First-principles data

DFT-PBEsol gives a nanosheet of I2Pb (-1% biaxial strain in its plane) an energy relative to the unstrained cell of 0.735 meV/atom and a mean in-plane stress, positive in tension of -0.196 N/m.
DFT-PBE gives a nanosheet of AlSbSe2Te (on the lattice of SbScSe2Te) (remark: doubtful) an electron affinity of 4.5 eV.
rSCAN gives GePt8Si3 [P2/m] a density of states within about 0.4 eV of the Fermi level of 0.245 states/eV per atom.
DFT-PBEsol predicts that Sn4S5Se3 [Cm] (-3% biaxial strain in the (001) plane, other dimensions held) (remark: doubtful) has a hole mass (harmonic mean over directions) of 0.534 m_e.
PET-OMat-S (machine-learned potential) predicts that InNb6Tl [Pm-3] has an elastic constant C11 of 157.7 GPa, an elastic constant C12 of 123.8 GPa and an elastic constant C44 of -25.12 GPa.
DFT (LDA) gives MgO4Sn3 [P4mm] a mean electron effective mass of 0.50 m_e.
DFT-PBE predicts that A15 Zr3Au [Pm-3n] (-1% biaxial strain in the (110) plane) has a density of states within about 0.2 eV of the Fermi level of 1.077 states/eV per atom, an energy relative to the unstrained cell of 2.439 meV/atom and a mean in-plane stress, positive in tension of -1.942 GPa.
DFT-PBEsol predicts that BaHf2O6Pb [P4/mmm] (-3% biaxial strain in the (001) plane) has a volume of 13 Å³/atom.
DFT-PBEsol gives AlNb6Sb [Pm-3] (+0.5% uniaxial strain along [111]) a volume of 18 Å³/atom.
Tersoff (force field) gives beta-quartz O2Si a volume of 14 Å³/atom. Experimentally, it has a volume of 13.23 Å³/atom (diffraction).
DFT-PBEsol gives LaAlO3 [P3m1] a lowest optical phonon at the zone centre (negative if imaginary) of 109.5 cm⁻¹, a mean electronic relative permittivity of 4.672, a long-wavelength refractive index (mean over directions) of 2.162 and a birefringence (extraordinary less ordinary index) of -0.110. Experimentally, LaAlO3 (R-3c) has a refractive index of 2 (at 1240 nm, spectroscopic ellipsometry). Experimentally, LaAlO3 (phase not stated) has an electronic permittivity of 4.
EAM (force field) predicts that Ni [I4/mmm] (at 2 GPa) has a volume of 11 Å³/atom. In the lab, Ni (Fm-3m) at ambient pressure shows a volume of 10.94 Å³/atom (293 K, diffraction).
EAM (force field) gives L12 AgPt3 [Pm-3m] (+1.5% biaxial strain in the (110) plane, other dimensions held) (remark: without LO-TO splitting) a highest zone-center phonon frequency of 180 cm-1.
SevenNet-l3i5+D3(BJ) (machine-learned potential) predicts that 1T-Se2Sn has a volume of 26 Å³/atom. Experimentally, Se2Sn (P-3m1) has a volume of 25.74 Å³/atom (diffraction).
HSE06@PBE predicts that HNa2O4P [P21] (-0.5% uniaxial strain along [010]) has a computed smallest direct gap of 6.909 eV.
DFT-PBE predicts that Cu2GaInO4 [P-3m1] (+2.4% biaxial strain in the (0001) plane, other dimensions held) has an energy relative to the unstrained cell of 10.81 meV/atom and a mean in-plane stress, positive in tension of 5.352 GPa.